Calculated properties

[GGA-PBEsol] Ag, (0001) film, about 7 Å thick, with Pd for the outermost Ag: computed band gap = 0.0 eV
[LDA] orthorhombic PtSi (Pnma), point defect As_Si, 1 in 16: DOS within ~0.4 eV of EF = 0.282 states/eV per atom
[GGA-PBE] Sb5As3 (R3m): density ρ = 6.079 g/cm3, average nearest-neighbour interatomic distance = 2.783 angstrom, unit cell dimension a = 8.340 angstrom, unit-cell parameter c = 11.34 angstrom, mean bond length at the Sb site for 3-fold coordination = 2.827 angstrom, mean bond length at the As site for 3-fold coordination = 2.767 angstrom
[GGA-PBEsol] HfMoO5 (Cm), (010) surface, 7.7 Å film: surface energy γ = 0.3 J m⁻²
[GGA-PBE] GeSi3 (R3m), point defect P_Si (next to 3 Ge and 1 Si), under +1.5% of biaxial strain in the (0001) plane ({111} on the underlying cubic axes), 1 in 21: ΔE_sub = 0.3 eV
[HSE] alpha-AlH3: computed band gap = 3.7 eV [expt.: optical gap = 3.72 eV (powder, UV-vis diffuse reflectance absorption edge)]
[r²SCAN] orthorhombic OsB2 (Pmmn): DOS within ~0.4 eV of EF = 0.200 states/eV per atom
[HSE06@PBE] Ga2AlAs3 (Imm2), under +0.75% of biaxial strain in the (001) plane: computed largest energy gap near the Fermi level = 1.589 eV, computed energy gap between occupied and unoccupied states = 1.589 eV
[WC] Al2InF9 (P-3m1): K0 = 103 GPa
[LAK] alpha-SnSe, 2D sheet, 4 layers (remark: doubtful): effective mass of electrons = 1.81 m_e
[GGA-PBEsol] TaNbN2 (P-3m1), (10-10) face, 5.0 Å film: DOS within ~0.2 eV of EF = 0.598 states/eV per atom
[GGA-PBEsol] TiIrSi (Pnma), point defect Si_Ti^×, 24-atom cell, from the pure elements: E_form = 3.1 eV
[GGA-PBEsol] B8AsP3Sb4 (I-4m2): density ρ = 5.216 g/cm3, average nearest-neighbour interatomic distance = 2.065 angstrom, unit cell dimension a = 6.913 angstrom, unit-cell parameter c = 9.878 angstrom, mean bond length at the As site for 4-fold coordination = 2.096 angstrom, mean bond length at the P site for 4-fold coordination = 2.020 angstrom
[GGA-PBE] TiSi, film with its surfaces parallel to the (100) planes, about 7 Å thick, with Zr for the outermost Ti: DOS within ~0.2 eV of EF = 0.585 states/eV per atom
[HSE06@PBE] SiO2 (Cc): computed band gap = 7.5 eV [expt.: SiO2 (amorphous, fused silica): band gap = 9.0 eV (298 K)]
[PET-OMAD-S (machine-learned potential)] CdAs (Pbca): average volume per atom = 23 Å³/atom